First-principles data

At the r2SCAN+rVV10 level, tetragonal AgCuPSe4 (I-4) shows an energy of the lowest-lying plasmon of 16.70 eV and an energy width ΔE of the hyperbolic window of 0.00 eV.

At the r²SCAN level, tetragonal WPdPt2 (P4/mmm) shows an EFG tensor eigenvalue Vzz for Pt of -0.79 ×10²¹ V/m² and a Pt quadrupolar asymmetry parameter ηQ of 0.00.

At the r2SCAN+SOC level, V2WTe6 (C2/m) shows an orbital moment μL of V for b-axis magnetisation of 0.023 μ_B and an orbital moment of V with magnetisation in the [0.60 0 1] direction of -0.004 μ_B.

According to r2SCAN+SOC, valence-band holes in monoclinic C9H9Br2CuN2 (C2/m) (remark: The undoped crystal's own electrons and holes change the coefficient by 10 μV/K or more up to 10¹⁹ per cm³ at 300 K, up to 10²¹ at 600 K and up to 10²¹ at 900 K, and the second set's often at heavier doping and lower temperature too. Those values, of which some even have their sign reversed, hang on the gap, and on giving electrons and holes the same relaxation time. r2SCAN usually makes a gap too narrow. HSE06 gives these bands a gap of 1.20 eV; The holes are so heavy that they may hop rather than move in bands, which the calculation assumes) has a thermopower at 600 K for a doping level of 1e+20 cm⁻³ of -13 uV/K.

At the HSE06+SOC level, valence-band holes in rhombohedral Sn3As2Te2S4 (R-3m) shows a thermopower at 600 K for a doping level of 1e+21 cm⁻³ of 65 uV/K.

According to r²SCAN, tetragonal Sr2CaLaPt (P4/mmm) has an EFG tensor eigenvalue Vzz for Pt of 35.8 ×10²¹ V/m² and a Pt quadrupolar asymmetry parameter ηQ of 0.00.

At the r2SCAN+rVV10 with HSE06 band edges level, monolayer Bi2Te2Se stacked on monolayer In2Se3-tet shows a conduction-band edge of the top layer above that of the bottom layer of -1.110 eV.

According to HSE06+SOC, valence-band holes in double perovskite Ba2YBiO6 has a thermopower at 900 K for a doping level of 1e+18 cm⁻³ of 872 uV/K, a thermopower at 900 K for a doping level of 1e+19 cm⁻³ of 673 uV/K, a thermopower at 900 K for a doping level of 1e+20 cm⁻³ of 475 uV/K and a thermopower at 900 K for a doping level of 1e+21 cm⁻³ of 278 uV/K.

At the r²SCAN level, gold-197 Mössbauer spectra of rhombohedral YAu2Ga (R-3m) shows a ΔEQ(Au) of 1.33 mm/s, an EFG tensor eigenvalue Vzz for Au of 12.5 ×10²¹ V/m² and an Au quadrupolar asymmetry parameter ηQ of 0.00.

According to HSE06+SOC, monoclinic Ba2ZnAsN (P21/m) has a thermoelectric power of the undoped crystal at 600 K of 444 uV/K.

At the r²SCAN level, the 197Au Mössbauer spectrum of LaAuAl5 (P4/mmm) shows a ΔEQ(Au) of 0.03 mm/s.

At the r2SCAN+rVV10 level, amorphous Ga11Sb7Se82 shows an average number of nearest neighbors per atom of 2.420.

At the r2SCAN+rVV10 with HSE06 band edges level, monolayer Bi2Te2S stacked on monolayer PtSeS (remark: this method failed a lab check: barrier for holes) shows a valence-band edge of the bottom layer above that of the top layer of -0.981 eV.

According to r2SCAN shifted to the HSE06 gap, monoclinic LiNbSe3 (Cc) has a calculated energy difference ΔE (absorption onset minus band gap) of 0.11 eV and a direct contribution to the absorption coefficient at 589 nm of 23 per μm.

At the r2SCAN+SOC level, hexagonal Ti2PtGa3 (P63/mmc) shows a magnetocrystalline anisotropy constant of 0.37 MJ/m³ and an E_MCA of 0.11 meV per magnetic atom.

According to GW (G₀W₀@HSE06), half-Heusler YPdBi (F-43m) has a calculated Eg of 0.19 eV. In experiments on YPdBi (F-43m), the band gap is 0.1 eV (4.6 K, scanning tunnelling spectroscopy).

According to r2SCAN+SOC, monoclinic InAlCrF6 (C2) has an orbital moment μL of Cr for b-axis magnetisation of -0.011 μ_B.

According to r2SCAN+U, tetragonal EuZn2Ge2 (I4/mmm) has a ΘCW of 7.8 K.

According to HSE, a missing tantalum atom (v_Ta) in monoclinic Sr2InTaO6 (C2/m) has a (3+/2+) triple donor level above the valence band of 1.29 eV, a (3+/2+) triple donor level below the conduction band of 4.43 eV, a (2+/1+) double donor level above the valence band of 1.45 eV and a (2+/1+) double donor level below the conduction band of 4.28 eV.

At the r²SCAN level, orthorhombic Zr2FeSi2 (Immm) shows a ΘCW of -50 K.

At the r2SCAN+SOC level, Fe6BC (Pmc21) shows a magnetocrystalline anisotropy constant of 0.36 MJ/m³, an E_MCA of 0.029 meV per magnetic atom, a μ₀H_K of 0.43 T, a hardness parameter κ of 0.32 and an upper bound on (BH)_max of 578 kJ/m³.

According to HSE, a missing selenium atom (v_Se) in monoclinic Cu2HgSiSe3S (Cm) (Wyckoff position 2a (0.64, 0, 0.21)) has a (2+/0) transition level above the valence band of 0.17 eV, a (2+/0) transition level below the conduction band of 0.91 eV, a (0/1-) acceptor level above the valence band of 0.97 eV and a (0/1-) acceptor level below the conduction band of 0.11 eV.

According to r2SCAN+rVV10, monoclinic KSrHgI5 (C2/c) has an EFG tensor eigenvalue Vzz for Hg of -7.11 ×10²¹ V/m², a Hg quadrupolar asymmetry parameter ηQ of 0.15, a Hg NQCC (absolute value) of 66.5 MHz and a highest Hg NQR frequency of 33.4 MHz.

At the HSE06+SOC level, La3Ge3Cl2 (C2/m) shows a thermopower S at 300 K (undoped, direction of second-highest electrical conductivity) of 9 uV/K, a thermopower S at 600 K (undoped, direction of second-highest electrical conductivity) of 6 uV/K and a thermopower S at 900 K (undoped, direction of second-highest electrical conductivity) of -7 uV/K.